First-principles data

At the DFT-r2SCAN level, Li$_{2}$CaSiO$_{4}$ (#121) shows a volume of 10.2 Å³ per atom. When it is measured, the volume is 10.33 Å³/atom (diffraction).